Computed values

Calculations on orthorhombic Sr2AgInP2H2 [Pccm] with r2SCAN yield a net magnetic moment of 0.00 μB per atom.

Calculations on the (1 0 1) tetragonal Ir3Ge surface [I4/mcm] with r2SCAN yield a surface energy of 2.11 J/m².

Calculations on tetragonal KAu11Ga20 [P4mm] with r2SCAN+rVV10 yield a shear modulus of 18 GPa and a Young's modulus of 52 GPa.

With r2SCAN, we obtain for SrPbLa2Ni2Ru2O12 [P1] an energy above competing phases of 1 meV/atom.

Calculations on monoclinic SrYTi2O6 [Pc] with r2SCAN+U yield a density of 5.17 g/cm³ and an energy above competing phases of 25 meV/atom.

With HSE06, we obtain for orthorhombic ordered Cd0.5Zn0.5As2 [F222] a computed band gap of 1.03 eV.

Calculations on tetragonal La2TiIr4Si3 [P-4m2] with r2SCAN yield a net magnetic moment of 0.00 μB per atom.

Calculations on rutile NbO2 [P42/mnm] with r2SCAN yield a volume of 11.8 Å³ per atom. Experimentally, NbO2 (I41/a) has a volume of 11.71 Å³/atom (diffraction).

With r2SCAN, we obtain for the (1 0 2) tetragonal Si2C surface [P43212] (remark: may be polar) a surface energy of 1.79 J/m².

Calculations on trigonal ZrMoTe2S2 [P-3m1] (temperature: 300, bands: hse06) with derived from Boltzmann transport at a constant relaxation time (r2SCAN's bands fitted to HSE06's, with spin-orbit coupling), and from Boltzmann transport with scattering in proportion to the density of states (r2SCAN's bands fitted to HSE06's, with spin-orbit coupling) yield a Seebeck coefficient without doping at 300 K on which both models agree of -51 μV/K.

With Boltzmann equation in the hybrid HSE06, we obtain for cubic ordered BeSe0.25S0.75 [P-43m] (temperature: 300) a mean lattice thermal conductivity at 300 K by the Boltzmann equation in HSE06 of 78.06 W/(m K), a lattice thermal conductivity in HSE06 at 300 K in the worst direction of 78.0 W/(m K), a ratio of the best direction's lattice thermal conductivity to the worst's at 300 K by the Boltzmann equation in HSE06 of 1.00, a mean width of the phonons, as a share of their frequency, at 300 K by the Boltzmann equation in HSE06 of 0.29 % and a share of the lattice thermal conductivity that is tunnelling between modes at 300 K by the Boltzmann equation in HSE06 of 0.42 %.

Calculations on pyrochlore Y2Hf2O7 [Fd-3m] with Meep, on r2SCAN with the gap of HSE06 yield a wire-grid extinction ratio at 193 nm of 4.6 dB and a wire-grid transmittance at 193 nm of 68 %.

Calculations on orthorhombic CaMg2Sb2 [Fdd2] with r2SCAN+rVV10 yield a net magnetic moment of 0.00 μB per atom.

Calculations on 1T-TiSe2 [P-3m1] with optB86b-vdW yield a density of 5.30 g/cm³, an energy above competing phases of -32 meV/atom and a states at Fermi level of 0.32 per eV per atom. Experiment gives it a density of 5.26 g/cm³ (hexagonal).

With at 0 K, r2SCAN, we obtain for orthorhombic BeTiN2 [Pna21] a largest clamped Pockels coefficient r of 4.99 pm/V, a largest clamped n³r over the permittivity along the field of 4.06 pm/V and a clamped n³r in the best direction of 88.4 pm/V.

Calculations on β-WSi2 with r2SCAN yield a bulk modulus of 238 GPa. As measured, WSi2 (I4/mmm) has a bulk modulus of 222 GPa.